Calculated properties

Cu2ZnSnS4 (space group I-42m), Be substituting for Zn, 1 in 4 / B3LYP / calculated largest energy gap near the Fermi level 1.498 eV / calculated highest occupied to lowest unoccupied eigenvalue gap 1.498 eV
CoMn<sub>2</sub>O<sub>6</sub> (space group No. 12) / HSE12s (remark: not the ground state) / max. atomic spin moment m<sub>s</sub> 2.918 μB
ZrTa2C (space group Cmmm), (100) surface, 4.8 Å film / r2SCAN meta-GGA / WF 4.35 eV
Ge<sub>2</sub>Rh<sub>4</sub>Y (space group No. 136), (001) surface plane, 5.8 Å thick / HSE06 hybrid DFT / density of states N(E) averaged over approximately E<sub>F</sub> ± 0.2 eV 0.592 states/eV per atom
namansilite (MnNaO<sub>6</sub>Si<sub>2</sub>) / HSE06 hybrid DFT / lattice parameter along the a axis 9.519 angstrom / cell length b 8.613 angstrom / c lattice constant 5.382 angstrom [measured: a = 9.513, b = 8.621, c = 5.354 Å (295 K, on the paper's own axes)]
β-BaO<sub>14</sub>P<sub>4</sub>V<sub>2</sub> / HSE12s (remark: doubtful) / calculated largest energy gap near the Fermi level 4.310 eV
Ni<sub>3</sub>Ta (space group No. 194), neutral tantalum-on-nickel antisite defect (Ta<sub>Ni</sub>), supercell of 24 atoms, under nickel-rich conditions / r2SCAN+rVV10 / defect formation energy 3.25 eV
Bi<sub>4</sub>InTe<sub>7</sub> (space group No. 164), neutral tellurium-on-bismuth antisite defect (Te<sub>Bi</sub>) (site 1 of 2), periodic cell with 36 atoms / HSE06+D3(BJ) (remark: doubtful: the average over energy may be far from the value at the Fermi level itself, and can even change the other way) / density of states N(E) averaged over approximately E<sub>F</sub> ± 0.4 eV 0.166 states/eV per atom
Ca<sub>10</sub>Hg<sub>5</sub>In (space group No. 8), pair in the middle configuration / DFT (PBEsol) / density of states N(E) averaged over approximately E<sub>F</sub> ± 0.4 eV 0.915 states/eV per atom / pair interaction energy (negative = attractive) -0.011 eV
Au<sub>2</sub>CNV<sub>4</sub> (space group No. 164), (10-10) surface plane, 10.1 Å thick / DFT (PBEsol) / density of states N(E) averaged over approximately E<sub>F</sub> ± 0.2 eV 0.862 states/eV per atom
Ag<sub>2</sub>S<sub>8</sub>TiY<sub>2</sub>Zr (space group No. 12) / MS0 (remark: doubtful: it includes the strain energy of another functional's geometry) / formation energy from the elements -1.51 eV atom⁻¹
Se<sub>8</sub>SnTi<sub>2</sub>Zr (space group No. 12) / r2SCAN+D3(BJ) / formation energy from the elements -1.10 eV atom⁻¹
SSc<sub>5</sub>Se<sub>4</sub> (space group No. 87), neutral scandium monovacancy (V<sub>Sc</sub>) (next to 2 S and 4 Se), periodic cell with 30 atoms / r2SCAN+rVV10 (remark: doubtful: the average over energy may be far from the value at the Fermi level itself, and can even change the other way) / density of states N(E) averaged over approximately E<sub>F</sub> ± 0.4 eV 0.502 states/eV per atom
BaCuScTe<sub>3</sub> (space group No. 11), (110) surface plane, 7.6 Å thick / HSE06 hybrid DFT / surface energy 0.38 J/m2
Hf<sub>5</sub>InRu<sub>4</sub> (space group No. 123) / WC (remark: doubtful: it includes the strain energy of another functional's geometry) / formation energy from the elements -0.64 eV atom⁻¹
CaPt<sub>3</sub>Sc<sub>2</sub> (space group No. 123) / r2SCAN meta-GGA / volume per atom 18.8 Å^3/atom
AgAu<sub>3</sub>Sr<sub>2</sub> (space group No. 8), (010) surface plane, 4.7 Å thick / MACE-MPA-0 (machine-learned potential) / surface energy 0.65 J/m2
D022 Al<sub>3</sub>Ta, substitutional arsenic on the aluminum site (As<sub>Al</sub>) (site 2 of 2), substituted fraction x = 1/27 / r2SCAN+SOC / density of states N(E) averaged over approximately E<sub>F</sub> ± 0.4 eV 0.241 states/eV per atom
Ag<sub>3</sub>PSe<sub>4</sub> (space group No. 31), substitutional indium on the silver site (In<sub>Ag</sub>) (site 2 of 2), substituted fraction x = 1/12 / r2SCAN meta-GGA / energy of substitution 0.18 eV
Ca2Pd2Cu4P5 (space group I4/mmm) / PBEsol+DMFT / long-time d-shell moment in the paramagnet (maximum over sites) 0.022 μB / maximum instantaneous local moment of a d shell 0.693 μB
Hf3TiIn (space group Cmcm), (001) surface, 8.7 Å film / PET-OMAD-S (machine-learned potential) / surface energy 1.56 J/m2
Mg<sub>6</sub>PtRh<sub>2</sub> (space group No. 164), substitutional nickel on the rhodium site (Ni<sub>Rh</sub>), substituted fraction x = 1/8 / HSE06 hybrid DFT / density of states N(E) averaged over approximately E<sub>F</sub> ± 0.4 eV 0.264 states/eV per atom
Pt<sub>4</sub>S<sub>3</sub>Te<sub>5</sub> (space group No. 156), neutral sulfur monovacancy (V<sub>S</sub>) (site 2 of 3), 36-atom supercell, elemental reference states / PET-OMat-S (machine-learned potential) (remark: doubtful: it includes the strain energy of another functional's geometry) / defect formation energy 1.07 eV
Cu<sub>2</sub>Sc<sub>2</sub>Zn<sub>3</sub> (space group No. 12) / r2SCAN+rVV10 / density of states N(E) averaged over approximately E<sub>F</sub> ± 0.4 eV 0.552 states/eV per atom